First-principles data

Task: estimate the DFT (r2SCAN) result for orthorhombic Cs2SI2Cl2Br2 [Fmmm, no. 69].
Answer: density 4.030 g/cm³, mean distance to the nearest neighbour 2.799 Å, lattice constant a 9.016 Å, lattice constant b 11.87 Å, lattice constant c 12.05 Å and mean distance from Cl to its nearest neighbour 2.348 Å

Q: What does PBEsol+D3(BJ) give for RbICl2 [P63/mmc]?
A: The volume is 43 Å³/atom.

Task: estimate the DFT (PBEsol) result for orthorhombic Mo3WNb [Cmcm, no. 63] (remark: doubtful: it relaxed to a cell whose proportions differ from the given one's by over 8%).
Answer: bulk modulus 272 GPa

Task: estimate the hybrid DFT (HSE06) result for cubic tricopper nitride.
Answer: energy of formation 0.2 eV/atom
In the lab, it shows a formation enthalpy of 17.8 kcal/mol (298 K).

Task: estimate the DFT (PBEsol) result for cubic Co3Hf [Pm-3m, no. 221].
Answer: energy of formation -0.2 eV/atom

Task: estimate the PBEsol0+SOC result for tetragonal ZnHg2SnS4 [I-42m, no. 121].
Answer: lowest optical phonon at the zone centre (negative if imaginary) 27.56 cm⁻¹

Q: What does MACE-MPA-0 (machine-learned potential) give for Ba3SiO [Imma]?
A: The lowest optical phonon at the zone centre (negative if imaginary) is -35.64 cm⁻¹.

Task: estimate the hybrid DFT (HSE06) result for rhombohedral Cr4Te3Se5 [R3, no. 146] (remark: doubtful).
Answer: energy of mixing from CrSe2 and CrTe2 in the Pa-3 structure -7.712 meV/atom

Q: What does hybrid DFT (HSE06) give for CaTiO3 [R-3]?
A: The calculated band gap is 5.5 eV.
As measured, CaTiO3 (perovskite) has a band gap of 3.5 eV (approximate value).

Task: estimate the DFT (r2SCAN) result for monoclinic AlInS2 [C2/m, no. 12].
Answer: energy of formation -1.0 eV/atom

Q: What does hybrid DFT (HSE06) give for tetragonal Ni2ZrSi2 [I4/mmm, no. 139] (+2.4% biaxial strain parallel to (001))?
A: The volume is 14 Å³/atom.
In experiments on unstrained Ni2ZrSi2 (I4/mmm), the volume is 13.61 Å³/atom (diffraction).

Q: What does DFT-LDA give for hexagonal Al3Rh [P63/mmc, no. 194]?
A: The energy of formation is -0.7 eV/atom.

Task: estimate the SG4 result for monoclinic Ge2BiSbTe5 [Cm, no. 8].
Answer: energy of formation -0.1 eV/atom

Task: estimate the OFR2 result for gamma titanium monoaluminide (shear strain of +3.6% between the [001] and [110] directions).
Answer: density of states within about 0.2 eV of the Fermi level 0.854 states/eV per atom, mean Fermi velocity 3.823 10⁵ m/s, energy relative to the unstrained cell 7.981 meV/atom and shear stress 4.444 GPa

Task: estimate the hybrid DFT (HSE06) result for monoclinic TaSc2C2 [C2/c, no. 15].
Answer: density of states within about 0.2 eV of the Fermi level 0.263 states/eV per atom

Task: estimate the DFT (r2SCAN) result for triclinic Ca2K2IBr5 [P1, no. 1] (remark: doubtful).
Answer: hole mass (harmonic mean over directions) 3.471 m_e